Calculated properties

CuPt-ordered InGaP2 (R3m), -1.2% biaxial strain in the (10-10) plane
functional: GGA-PBE
lowest optical phonon frequency at Γ (imaginary shown as negative): 61.71 cm^-1

YSc2InN4 (R-3m), -3.6% uniaxial strain along [0001], other dimensions held
functional: PET-MAD-S 1.6+D3(BJ) (machine-learned potential)
ΔE vs. the undeformed cell: 18.90 meV atom⁻¹
tension-positive uniaxial stress: -13.93 GPa

ScInN2 (C2/m), +1% biaxial strain in the (001) plane
functional: GGA-PBEsol
calculated E_gap: 1.3 eV

ordered WS0.75Te1.25 (Pm, No. 6)
functional: r²SCAN
DOS near E_F (about ±0.4 eV): 0.231 states/eV per atom

Ga2NI (P3m1)
functional: rVV10
lattice parameter a: 3.328 Å
unit cell dimension c: 37.53 Å
density: 5.174 g/cm3
mean nearest-neighbour distance: 2.528 Å

Pb2TiNbO6 (P4/mmm, No. 123)
functional: GGA-PBE
DOS near E_F (about ±0.2 eV): 0.234 states/eV per atom

SnGe2Si3N8 (Pm), +1% uniaxial strain along [010]
functional: GGA-PBE
volume per atom: 12 A^3/atom

MgSc2HfO6 (P-3m1), on the lattice of MgAl2HfO6
functional: GGA-PBEsol
conduction-band effective mass: 0.87 m₀

NaLiB2O4 (I-4), -1.2% uniaxial strain along [110]
functional: HSE06@PBE
calculated E_gap: 8.6 eV

Zr3Co3Ge2Si (P-6, No. 174)
functional: SevenNet-0 (machine-learned potential)
C44: 72.77 GPa
ν_VRH: 0.354
polycrystalline longitudinal elastic wave velocity v_l: 5.445 km s⁻¹
v_t (polycrystal): 2.585 km s⁻¹
Debye characteristic temperature from elastic data: 347.8 K

ordered MoSe0.5S1.5, nanosheet
functional: GGA-PBEsol
remark: doubtful
E_vac − E_CBM: 3.8 eV

ordered Ba0.5Sr0.5SnSe3 (Imm2, No. 44)
functional: PET-MAD-S 1.6 (machine-learned potential)
volume per atom: 29 A^3/atom

HfWSe4, sheet
functional: GGA-PBEsol
vacuum work function: 4.9 eV

Cd5ZnSSe5 (Cm, No. 8)
functional: HSE06@PBE
calculated E_gap: 1.5 eV

MnFeNi6 (P4/mmm, No. 123), biaxial ε_∥ = -0.75%, (110) plane
functional: GGA-PBEsol
out-of-plane strain normal to (110): 0.500 %

InAl2As2Sb (P3m1)
functional: PET-OMat-S (machine-learned potential)
C44: 26.56 GPa

SrPbNb2O6 (P4/mmm)
functional: GGA-PBE
remark: without LO-TO splitting
maximum zone-center phonon frequency (no LO-TO splitting): 604 cm^-1

ordered CuIn0.5Ga0.5O2 (P-3m1, No. 164)
functional: GGA-PBEsol
VRH shear modulus G: 43.65 GPa
Hill-averaged Young's modulus: 119.1 GPa
C11: 188.4 GPa
C12: 86.46 GPa
C13: 111.0 GPa

Hf2ZrNb2N5 (I4mm, No. 107)
functional: GGA-PBE
E_form: -1.5 eV/atom

ordered SnS0.5Se1.5 (P3m1, No. 156), biaxial ε_∥ = -1.5%, (0001) plane
functional: PBE+D3(BJ)
out-of-plane strain normal to (0001): 1.495 %

Li2CaSiO4 (P3121)
functional: MACE-MPA-0 (machine-learned potential)
volume per atom: 11 A^3/atom
observed: Li2CaSiO4 (I-42m): volume 10.33 Å³/atom (diffraction)

ordered AlTe0.5S0.5 (Fmmm, No. 69)
functional: r²SCAN
DOS near E_F (about ±0.2 eV): 0.102 states/eV per atom

Hf3TiN4 (R-3m), +3% biaxial strain in the (0001) plane, other dimensions held
functional: GGA-PBE
DOS near E_F (about ±0.2 eV): 0.340 states/eV per atom

InS, sheet
functional: HSE06@PBE
IP: 6.9 eV